Simulation summary

crystal	symmetry	system	method	remark	result	experiment
cubic perovskite barium titanate	-	-	r2SCAN	-	lowest zone-centre optic mode frequency (negative when imaginary) -224.7 cm^-1; ε∞ (isotropic average) 6.043; n∞ (orientational average) 2.458; birefringence Δn (ne − no) 0.000	refractive index = 2.4 (cubic, single crystal, approximate, above Curie point, interferometry); BaTiO3 (P4mm): electronic permittivity = 5.8 (from n squared), size of the birefringence = 0.064 (single crystal, at 600 nm)
L12 PtCu3	-	-	EAM (force field)	-	lowest zone-centre optic mode frequency (negative when imaginary) 143.0 cm^-1	-
paraelectric LiNbO3	R-3c	+1% uniaxial strain along [1-100]	PBEsol	-	lattice parameter along the a axis 5.220 angstrom; cell parameter along the c axis 13.60 angstrom; crystallographic density Dx 4.618 g/cm³; mean NN distance 1.978 angstrom; shortest Nb–neighbor distance in the first coordination shell 1.977 angstrom; d_max from Nb to its first coordination shell 1.983 angstrom	unstrained LiNbO3 (R-3c): a = 5.138, c = 13.499 Å (diffraction); unstrained LiNbO3 (trigonal 3m, R3c): density = 4.64 g/cm³ (single crystal)
MgCdPb2O4	I4mm	-	r2SCAN+rVV10	-	computed energy band gap 0.64 eV	-
rutile TiO2	P42/mnm	-	SevenNet-0 (machine-learned potential)	-	atomic volume 10.7 Å^3/atom	volume = 10.40 Å³/atom (diffraction)
hcp scandium	P6_3/mmc	-	PBE	-	lowest zone-centre optic mode frequency (negative when imaginary) 133.0 cm^-1	-
strontium titanate	Amm2	+1% biaxial strain in the (010) plane	GW (G0W0 from PBEsol)	-	computed direct band gap 4.140 eV	unstrained SrTiO3 (cubic perovskite): smallest direct gap = 3.75 eV (298 K, Gamma-Gamma)
shandite-type Co3Sn2S2	-	spins ferromagnetic	PBEsol	-	maximum local spin moment 0.339 μB	Co3Sn2S2 (rhombohedral shandite, R-3m): ordered moment = 0.3 μB (for Co, earlier transport measurements as cited)
Cs4ZrSnI12	R-3m	-	PBE	-	ΔHf -1.23 eV per atom	-
Mg2AsBr	R3m	-	r2SCAN+rVV10	-	atomic volume 28.2 Å^3/atom	-
hexagonal lithium iodide	-	-	HSE06+D3(BJ)	-	computed energy band gap 5.37 eV	LiI (P63mc): optical gap = 6.12 eV (film, exciton spectrum)
W3GaN	Pm-3m	-2.4% uniaxial strain along [001]	PBEsol	-	atomic volume 13.4 Å^3/atom	-
Na2TiWO6	R3	-0.5% uniaxial strain along [11-20]	PBE	-	atomic volume 11.6 Å^3/atom	-
InGaAlAs3	P3m1	+1.5% uniaxial strain along [11-20], other dimensions held	PBE	without LO-TO splitting	highest Γ-point phonon frequency 343 cm^-1	-
ordered AlP0.5As0.5	R3m	+0.5% biaxial strain in the (0001) plane	HSE06@PBE	-	computed energy band gap 2.09 eV	-
MoIr	P-6m2	-	PET-OMAD-S (machine-learned potential)	-	ΔHf -0.19 eV per atom	-
ordered Si0.5Ge0.5	Cm	-1.6% biaxial strain in the (010) plane	PBE	-	lowest zone-centre optic mode frequency (negative when imaginary) 86.82 cm^-1	-
ilmenite-type magnesium metasilicate	-	-	PBEsol	-	atomic volume 8.9 Å^3/atom	volume = 8.75 Å³/atom (diffraction)
AlTaO4	P2/c	at 5 GPa	PBE	-	computed direct band gap 3.880 eV	-
Zn3Ge	I4/mmm	-	r2SCAN	-	atomic volume 15.5 Å^3/atom	-
HfGeO4	I41/a	+1.5% uniaxial strain along [110]	r2SCAN	-	strain energy per atom 2.168 meV atom⁻¹; uniaxial tensile stress (negative in compression) 4.488 GPa	-
LaBi3O8	Cm	+1.5% biaxial strain in the (100) plane	HSE06@PBE	-	computed direct band gap 2.217 eV	-
Li2AgBi	F-43m	-	PBEsol	-	average DOS within approximately ±0.2 eV of the Fermi level 0.068 states/eV per atom	-
CdHgSTe	P3m1	-	PBEsol	-	lowest zone-centre optic mode frequency (negative when imaginary) 21.65 cm^-1	-